{"formula": "Y2Ni2Ga", "sg": "No. 71", "xc": "hybrid DFT (HSE06)", "theoretical band gap Eg [eV]": 0.0}
{"formula": "TiCuAl2", "sg": "R-3m", "case": "(11-20) surface, 5.6 Å film", "xc": "hybrid DFT (HSE06)", "theoretical band gap Eg [eV]": 0.0}
{"formula": "Fe6AlGaSi4", "sg": "No. 191", "xc": "PBEsol+DMFT", "theoretical band gap Eg [eV]": 0.0}
{"formula": "Rb2OsO4", "sg": "I-42m", "case": "(101) surface, 5.1 Å film", "xc": "DFT-PBEsol", "theoretical band gap Eg [eV]": 1.4}
{"formula": "ZrNb3C3 (11-20) surface", "sg": "No. 160", "case": "4.7 Å slab", "xc": "HISS", "theoretical band gap Eg [eV]": 0.0}
{"formula": "RbIn4I5", "sg": "I4/m", "case": "(110) surface, 7.7 Å film", "xc": "hybrid DFT (HSE06)", "theoretical band gap Eg [eV]": 3.1}
{"formula": "Ru2Co2CuAl5", "sg": "No. 123", "xc": "hybrid DFT (HSE06)", "theoretical band gap Eg [eV]": 0.0}
{"formula": "HfZr2TiO8", "sg": "No. 21", "xc": "GW (G₀W₀@r2SCAN)", "theoretical band gap Eg [eV]": 5.0}
{"formula": "D024 ZrPt3 (0001) surface", "sg": "No. 194", "case": "16.2 Å slab", "xc": "SG4", "theoretical band gap Eg [eV]": 0.0}
{"formula": "aluminum monosulfide", "sg": "No. 58", "xc": "hybrid DFT (HSE06)", "theoretical band gap Eg [eV]": 2.7}
{"formula": "La2PdAl6", "sg": "No. 164", "xc": "HISS", "theoretical band gap Eg [eV]": 0.0}
{"formula": "tantalum diselenide", "sg": "No. 166", "case": "isolated sheet, 1 monolayer", "xc": "vdW-DF2", "theoretical band gap Eg [eV]": 0.0, "measured": "bulk TaSe2 (P63/mmc): band gap 0 eV (a metal, no gap)"}
{"formula": "NbV3Se8", "sg": "No. 44", "xc": "rVV10", "theoretical band gap Eg [eV]": 0.0}
{"formula": "CSi3", "sg": "No. 115", "xc": "hybrid DFT (HSE06)", "theoretical band gap Eg [eV]": 0.6}
{"formula": "ytterbium nickel borocarbide (100) surface", "sg": "No. 139", "case": "3.5 Å slab", "xc": "hybrid DFT (HSE06)", "theoretical band gap Eg [eV]": 0.0, "measured": "bulk YbNi2B2C (I4/mmm): band gap 0 eV (a metal, no gap)"}
{"formula": "YZrN2", "sg": "P4/mmm", "case": "(110) surface, 4.7 Å film", "xc": "hybrid DFT (HSE06)", "theoretical band gap Eg [eV]": 0.0}
{"formula": "Fr2SnI4 (001) surface", "sg": "No. 139", "case": "9.6 Å slab", "xc": "hybrid DFT (HSE06)", "theoretical band gap Eg [eV]": 1.4}
{"formula": "manganese gallate (110) surface", "sg": "No. 12", "case": "14.3 Å slab", "xc": "DFT (LDA)", "remark": "not the ground state", "theoretical band gap Eg [eV]": 0.2}
{"formula": "RuIr2Co2", "case": "(0001)-oriented slab, thickness t ≈ 10 Å (ordered-cell indices), Cu substitution at the outermost Ir sites", "xc": "PBEsol+DMFT", "theoretical band gap Eg [eV]": 0.0}
{"formula": "Zr3Ti2N5", "sg": "Immm", "case": "(010) surface, 4.4 Å film", "xc": "HSE12s", "theoretical band gap Eg [eV]": 0.0}
{"formula": "Cr2Rh3 (101) surface", "sg": "No. 139", "case": "7.8 Å slab", "xc": "DFT-PBEsol", "remark": "doubtful", "theoretical band gap Eg [eV]": 0.0}
{"formula": "Ba2TiS3Se (010) surface", "sg": "No. 71", "case": "9.8 Å slab", "xc": "HISS", "theoretical band gap Eg [eV]": 1.6}
{"formula": "SrCaGa2", "case": "(010) film, about 8 Å thick (on the ordered crystal's own axes), with Mg for the outermost Ca", "xc": "hybrid DFT (HSE06)", "theoretical band gap Eg [eV]": 0.0}
{"formula": "Ba2HgAsSb", "sg": "No. 11", "xc": "vdW-DF3-opt1", "theoretical band gap Eg [eV]": 0.2}